Simulation summary

Sn4S3Se3Te2 (space group P3m1) | r²SCAN+rVV10 | volume: 26.3 Å³ per atom
AlBNP (space group Pmm2), -2.4% uniaxial strain along [001] | optB86b-vdW | density of states within about 0.2 eV of the Fermi level: 0.155 states/eV per atom | mean Fermi velocity: 8.859 10⁵ m/s
RbIn4I5 (space group I4/m), biaxial ε∥ = +0.75%, (001) plane | r2SCAN | lowest optical phonon at the zone centre (negative if imaginary): 11.97 cm⁻¹
Ca5Ga (space group P4/mmm) | MACE-MPA-0 (machine-learned potential) | shear modulus (Hill average): 13.27 GPa | Young's modulus (Hill average): 32.64 GPa | elastic constant C11: 44.05 GPa | elastic constant C12: 3.06 GPa | elastic constant C13: 14.79 GPa | elastic constant C33: 27.93 GPa
TaRhAl (space group Imma) | MACE-MPA-0 (machine-learned potential) | volume: 15.4 Å³ per atom
InGa4N2As3 (space group R3m) | optPBE-vdW (remark: without LO-TO splitting) | top optical phonon: 579 cm⁻¹
wurtzite CdTe (space group P63mc), +3% biaxial strain in the (11-20) plane | Stillinger-Weber (force field) (remark: without LO-TO splitting) | top optical phonon: 164 cm⁻¹ [lab value: unstrained CdTe (F-43m): highest zone-centre phonon = 141 cm⁻¹ (Raman scattering)]
Zn2SnGeP4 (space group I-4), lattice parameters set to Cd2SnGeP4 values | revPBE0 | theoretical smallest direct gap: 1.820 eV
GaB3Sb2As2 (space group Cm) | PET-OMAD-S (machine-learned potential) | lowest optical phonon at the zone centre (negative if imaginary): 68.88 cm⁻¹
Cr2RuIr5 (space group I4/mmm) | PBEsol | bulk modulus: 343 GPa
MgScAu2 (space group P4/mmm) | PET-MAD-S 1.6 (machine-learned potential) | elastic Debye temperature: 221.8 K
Y4O4I3Br (space group Cm) | r²SCAN+D3(BJ) | hole mass (harmonic mean over directions): 0.647 m_e | highest zone-centre vibration of the computed cell: 511.1 cm⁻¹ | energy of mixing from YOBr and YOI in the R-3m structure: 0.469 meV/atom
La2HfZrN2O4 (space group C2) | r²SCAN+D3(BJ) | energy of formation: -3.13 eV per atom
Y3GeTeSe (space group C2) | LDA (remark: doubtful: it includes the strain energy of another functional's geometry) | energy of mixing from Y3GeTe2 and Y3GeSe2 in the Immm structure: 20.04 meV/atom
Si7Ge5P16 (space group P1) | WC (remark: doubtful) | hole mass (harmonic mean over directions): 1.670 m_e
AlN (space group F-43m), +1.12% shear strain between [110] and [001] | AM05 | energy relative to the unstrained cell: 0.750 meV/atom | shear stress: 2.019 GPa
In6N2AsPSb2 (space group Cm) | r2SCAN | bulk modulus: 61 GPa
Ba2Mn3As2O2 (space group I-4m2) | PBEsol+U | density of states within about 0.2 eV of the Fermi level: 0.076 states/eV per atom | spin polarisation near the Fermi level: 22.09 % | largest spin moment on one atom: 4.569 μB
BaNaAuF6 (space group C2) | HSE06 | theoretical band gap: 4.02 eV
InPO4 (space group Cmmm) | SevenNet-l3i5 (machine-learned potential) | shear modulus (Hill average): 95.92 GPa | Young's modulus (Hill average): 246.8 GPa | Poisson's ratio (Hill average): 0.286 | longitudinal speed of sound in a polycrystal: 7.532 km/s | transverse speed of sound in a polycrystal: 4.121 km/s | elastic Debye temperature: 629.2 K
Li5BiF8 (space group C2/m) | HSE06 | theoretical smallest direct gap: 6.489 eV
MgCd2STe2 (space group C2) | TASK | theoretical smallest direct gap: 1.750 eV
TiAgZnIn (space group Cmm2) | MACE-MPA-0 (machine-learned potential) | volume: 17.7 Å³ per atom
BaSiF6 (space group Fm-3m) | HSE06 | theoretical band gap: 9.03 eV
Ti3Rh2CoAl3 (space group P-62m) | PBEsol | net moment: 0.04 μB per atom
CaNa2S2 (space group P-3m1) | mBEEF | hole mass (harmonic mean over directions): 1.616 m_e
Cs5CuO2Te (space group P4/mmm) | PBEsol | bulk modulus: 20 GPa
NaHSe (space group Cc) | PBEsol | highest zone-centre vibration of the computed cell: 2285 cm⁻¹
ordered ScSe0.5S0.5 (space group R-3m) | PBEsol | density of states within about 0.2 eV of the Fermi level: 0.496 states/eV per atom | mean Fermi velocity: 4.240 10⁵ m/s | shear modulus (Hill average): 50.36 GPa | Young's modulus (Hill average): 129.0 GPa | elastic constant C11: 160.0 GPa | elastic constant C12: 58.63 GPa
GeS2 (space group Pna21) | PBEsol | highest zone-centre vibration of the computed cell: 408.0 cm⁻¹
ZrTiCu (space group I4mm) | r2SCAN | theoretical band gap: 0.00 eV
Y2BiO2 (space group I4/mmm) | HISS | lowest optical phonon at the zone centre (negative if imaginary): 58.49 cm⁻¹